TlLaHgBr6 [P312], at 1 GPa | PBEsol (remark: without LO-TO splitting) | ω_max(Γ) 165 cm-1
AlTa2C [R3m], lattice fixed to that of Ta2InC | PBEsol (remark: without LO-TO splitting) | ω_max(Γ) 634 cm-1
MnCo2Pd [P4mm] | r2SCAN (remark: without LO-TO splitting) | ω_max(Γ) 264 cm-1
Al3GaAsSb3 [Amm2] | PBEsol (remark: without LO-TO splitting) | ω_max(Γ) 344 cm-1
CdLi2SiSe4 [I-4] | HSE06 (remark: without LO-TO splitting) | ω_max(Γ) 420 cm-1
La2CaGeO [P4/mmm] | PBEsol (remark: without LO-TO splitting) | ω_max(Γ) 397 cm-1
PtRu [P4/mmm] | LDA (remark: without LO-TO splitting) | ω_max(Γ) 217 cm-1
Y3Au2In [P4/mmm], +1% biaxial strain in the (100) plane | r2SCAN (remark: without LO-TO splitting) | ω_max(Γ) 164 cm-1
rutile germanium dioxide [P42/mnm], +4.5% shear, axes [001] and [110] | PBEsol (remark: without LO-TO splitting) | ω_max(Γ) 819 cm-1 [experiment: unstrained GeO2 (rutile, P42/mnm): highest zone-centre phonon 870 cm⁻¹ (B2g Raman)]
Cu4CdSrO6 [Pmm2], +3.6% biaxial (001) strain at constant perpendicular cell length | r2SCAN (remark: without LO-TO splitting) | ω_max(Γ) 585 cm-1
NiAs-type cobalt(II) sulfide [P63/mmc] | LDA (remark: without LO-TO splitting) | ω_max(Γ) 329 cm-1
CuTlSe [P4/nmm] | r²SCAN+rVV10 (remark: without LO-TO splitting) | ω_max(Γ) 169 cm-1
wurtzite aluminum nitride, +1% uniaxial deformation along [0001] | r2SCAN (remark: without LO-TO splitting) | ω_max(Γ) 733 cm-1 [experiment: AlN (F-43m): highest zone-centre phonon 646 cm⁻¹ (film, infrared spectroscopic ellipsometry)]
Y6LuScO2 [Fm-3m] | HSE06 (remark: without LO-TO splitting) | ω_max(Γ) 275 cm-1
Hg3S2Se [Cmc21] | r2SCAN (remark: without LO-TO splitting) | ω_max(Γ) 271 cm-1
TiNb3 [Fm-3m] | LDA (remark: without LO-TO splitting) | ω_max(Γ) 223 cm-1
In2Ag2SeS3 [C2] | SevenNet-l3i5 (machine-learned potential) (remark: without LO-TO splitting) | ω_max(Γ) 289 cm-1
Co2LuLaSi2 [Imma] | r2SCAN (remark: without LO-TO splitting) | ω_max(Γ) 400 cm-1
In4AlP4As [Imm2] | PET-OMAD-S (machine-learned potential) (remark: without LO-TO splitting) | ω_max(Γ) 401 cm-1
Ag2ZnSiTe4 [I-42m] | PET-OMat-S+D3(BJ) (machine-learned potential) (remark: without LO-TO splitting) | ω_max(Γ) 342 cm-1
MnTiBa2Se6 [P-3m1], +2.25% biaxial (0001) strain at constant perpendicular cell length | r2SCAN (remark: not the ground state; without LO-TO splitting) | ω_max(Γ) 296 cm-1
CaFr2Te2 [Ibam] | PET-MAD-S 1.6 (machine-learned potential) (remark: without LO-TO splitting) | ω_max(Γ) 234 cm-1
Li4NaCsAsP [Pmm2] | PET-MAD-S 1.6+D3(BJ) (machine-learned potential) (remark: without LO-TO splitting) | ω_max(Γ) 480 cm-1
Li2KRbSe2 [P4mm], -1.5% (110) biaxial strain | r²SCAN+D3(BJ) (remark: without LO-TO splitting) | ω_max(Γ) 379 cm-1